Task: estimate the DD-r2SCANH with spin-orbit coupling result for InAlP2 in P-4m2.
Answer: computed band gap 2.41 eV
Experimentally, In0.5Al0.5P (zincblende random alloy, F-43m) has a smallest direct gap of 2.6 eV (film, low-temperature optical absorption).